Calculated properties

crystal  symmetry  case  functional  result  experiment
La2CN2O2  P-3m1  on the lattice of Y2CN2O2  DD-PBE0  calculated direct band gap 6.185 eV  -
ZnHg$_{2}$PbS$_{4}$  R3m, No. 160  -  r2SCAN meta-GGA  calculated direct band gap 0.779 eV  -
Sc$_{2}$SbAsO$_{6}$  R3m, No. 160  (10$\bar{1}$0) in-plane biaxial strain of +1.6%  HSE06 hybrid DFT  calculated direct band gap 5.223 eV; E$_{strain}$ 3.030 meV per atom; average in-plane stress (tensile positive) 2.039 GPa  -
Pb$_{2}$HfGeO$_{8}$  Pmmm, No. 47  -  CAM-B3LYP  calculated direct band gap 4.434 eV  -
ScNaSe$_{2}$  R$\bar{3}$m, No. 166  -  B3PW91  calculated direct band gap 3.383 eV  -
ordered Cd$_{0.5}$Hg$_{0.5}$S$_{0.25}$Te$_{0.75}$  P3m1, No. 156  -  revM11  calculated direct band gap 3.957 eV  -
Sn$_{2}$BiNaO$_{6}$  R3, No. 146  -  r2SCAN+D3(BJ)-ATM  calculated direct band gap 3.457 eV  -
ordered Sc$_{0.25}$Al$_{0.75}$N  Pm, No. 6  (100) in-plane biaxial strain of +3%  DFT-LDA  calculated direct band gap 3.155 eV  -
Sn5Si3  P-43m  -  HSE03  calculated direct band gap 0.250 eV  -
CdZnSe2  Cm  -  GGA-PBEsol  calculated direct band gap 0.736 eV  CdZnSe2 (alloy, F-43m): band gap 2.1 eV (experimental value quoted from Adachi's 2009 compilation)
ordered Cd$_{0.25}$Zn$_{0.75}$Se$_{0.75}$Te$_{0.25}$  R3m, No. 160  -  HSE06 hybrid DFT  calculated direct band gap 1.891 eV  -
HfP2O6F2  P-3m1  -  DFT-LDA  calculated direct band gap 4.824 eV  -
ordered In$_{0.25}$Ga$_{0.75}$Se$_{0.875}$S$_{0.125}$  P3m1, No. 156  (0001) in-plane biaxial strain of +1%  CAM-B3LYP  calculated direct band gap 3.710 eV  -
SnIn$_{2}$ZnN$_{4}$  I$\bar{4}$, No. 82  -  r2SCANh  calculated direct band gap 0.723 eV  -
BaLa2O4  Fd-3m  -  r2SCAN+D3(BJ)-ATM  calculated direct band gap 3.970 eV  -
orthorhombic SiS2  Ibam  -  r2SCAN0  calculated direct band gap 5.219 eV  -
chalcopyrite ZnGeAs$_{2}$  I$\bar{4}$2d, No. 122  at 2 GPa  GW (G0W0@HSE06)  calculated direct band gap 1.537 eV  ZnGeAs2 (chalcopyrite, I-42d) at ambient pressure: band gap 1.15 eV (at Γ)
ordered Al$_{0.5}$In$_{0.5}$GaS$_{2}$Se  P1, No. 1  +2.4% strain along [010], no Poisson relaxation  GGA-PBEsol  calculated direct band gap 0.723 eV  -
HgSb$_{2}$S$_{2}$Cl$_{2}$  C2/m, No. 12  in the HgSb$_{2}$Se$_{2}$Cl$_{2}$ lattice  DD-r2SCANH  calculated direct band gap 2.217 eV  -
IrAlLi$_{2}$O$_{4}$  P2/m, No. 10  (100) in-plane biaxial strain of +1%  GGA-PBEsol  calculated direct band gap 1.728 eV  -
ordered Ga$_{0.25}$Al$_{0.75}$N  P$\bar{4}$3m, No. 215  at 5 GPa  HSE06 hybrid DFT  calculated direct band gap 4.685 eV  Ga0.25Al0.75N (alloy, wurtzite, P63mc): band gap 5.25 eV (film, 300 K, deep-UV photoluminescence)
Ca$_{4}$GeS$_{5}$  I4, No. 79  -  r2SCAN meta-GGA  calculated direct band gap 2.960 eV  -
chalcopyrite ZnSiP2  I-42d  at 5 GPa  HSE06 hybrid DFT  calculated direct band gap 1.913 eV  ZnSiP2 (chalcopyrite, I-42d) at ambient pressure: smallest direct gap 2.96 eV (298 K, at Gamma)
AgLuSrSe$_{3}$  Cmcm, No. 63  in the SrLaAgSe$_{3}$ lattice  HSE06 hybrid DFT  calculated direct band gap 2.439 eV  -